First-principles data

formula & space group & system & method & remark & result & lab value \\
\hline
ordered TiSe0.5S0.5 & Imma, orthorhombic & same cell size and shape as Zr2SeS & HSE06 & doubtful & near-Fermi-level density of states (DOS, window half-width ≈ 0.2 eV) 0.589 states/eV per atom & - \\
ScTiP & P4/nmm & - & TPSS & - & near-Fermi-level density of states (DOS, window half-width ≈ 0.2 eV) 0.921 states/eV per atom & - \\
strontium monosilicide (SrSi) & Pnma, orthorhombic & - & PBEsol & - & near-Fermi-level density of states (DOS, window half-width ≈ 0.2 eV) 0.326 states/eV per atom & - \\
Mo3Nb5 & P4/mmm, tetragonal & ε_biax = +2% in the (100) plane & r²SCAN+D3(BJ)-ATM & - & near-Fermi-level density of states (DOS, window half-width ≈ 0.2 eV) 0.812 states/eV per atom; strain energy 17.15 meV/atom; mean biaxial stress (tension positive) 7.522 GPa & - \\
TaCdN2 & P4/mmm, tetragonal & - & PBEsol & - & near-Fermi-level density of states (DOS, window half-width ≈ 0.2 eV) 0.257 states/eV per atom; avg. Fermi velocity v_F 6.743 10⁵ m/s; G_VRH 98.94 GPa; VRH-averaged elastic modulus E 262.6 GPa; C11 373.8 GPa; C12 203.7 GPa & - \\
MoPt2-type Pt2V & - & (001) plane strained biaxially by +2%, remaining dimensions unchanged & PBEsol & - & near-Fermi-level density of states (DOS, window half-width ≈ 0.2 eV) 0.735 states/eV per atom; avg. Fermi velocity v_F 4.390 10⁵ m/s; strain energy 22.12 meV/atom; mean biaxial stress (tension positive) 11.75 GPa & - \\
LuBaTe2 & P4/mmm, tetragonal & same cell size and shape as BaLaTe2 & optB86b-vdW & - & near-Fermi-level density of states (DOS, window half-width ≈ 0.2 eV) 0.640 states/eV per atom; avg. Fermi velocity v_F 5.098 10⁵ m/s & - \\
Cu2La2Mg2Si3Ge & C2, monoclinic & - & r²SCAN+SOC & - & near-Fermi-level density of states (DOS, window half-width ≈ 0.2 eV) 0.351 states/eV per atom & - \\
CuMoTi & P4/nmm, tetragonal & - & HSE06 & - & near-Fermi-level density of states (DOS, window half-width ≈ 0.2 eV) 0.375 states/eV per atom & - \\
Al2MgSr & R3m, rhombohedral & - & PBEsol & - & near-Fermi-level density of states (DOS, window half-width ≈ 0.2 eV) 0.669 states/eV per atom; avg. Fermi velocity v_F 4.719 10⁵ m/s; G_VRH 20.64 GPa; VRH-averaged elastic modulus E 51.73 GPa; C11 78.95 GPa; C12 31.17 GPa & - \\
ZrSb2 & P4/nmm & - & LDA & - & near-Fermi-level density of states (DOS, window half-width ≈ 0.2 eV) 0.413 states/eV per atom & - \\
TaNb5 & C2/m, monoclinic & - & SOGGA & - & near-Fermi-level density of states (DOS, window half-width ≈ 0.2 eV) 1.423 states/eV per atom & - \\
Co2WB4 & Immm, orthorhombic & - & PBEsol & - & near-Fermi-level density of states (DOS, window half-width ≈ 0.2 eV) 0.234 states/eV per atom; G_VRH 196.5 GPa; VRH-averaged elastic modulus E 493.2 GPa; isotropic Poisson ratio (VRH) 0.255; speed of sound (longitudinal, polycrystalline) 7.677 km/s; transverse wave speed c_T in a polycrystalline solid 4.403 km/s & - \\
Pt6Mg2C & Fm-3m, cubic & - & PBEsol & - & near-Fermi-level density of states (DOS, window half-width ≈ 0.2 eV) 0.141 states/eV per atom; G_VRH 77.35 GPa; VRH-averaged elastic modulus E 207.5 GPa; C11 306.3 GPa; C12 174.1 GPa; C44 85.89 GPa & - \\
Pd3Nb2 & Immm, orthorhombic & - & vdW-DF2 & - & near-Fermi-level density of states (DOS, window half-width ≈ 0.2 eV) 0.878 states/eV per atom & - \\
PtCo & Pmma, orthorhombic & - & LDA & - & near-Fermi-level density of states (DOS, window half-width ≈ 0.2 eV) 1.077 states/eV per atom; avg. Fermi velocity v_F 3.111 10⁵ m/s; spin polarization around the Fermi energy -55.17 %; largest local magnetic moment (spin contribution) 1.742 μ_B & PtCo (P4/mmm): ordered moment = 1.7 μB (for Co, on a powder) \\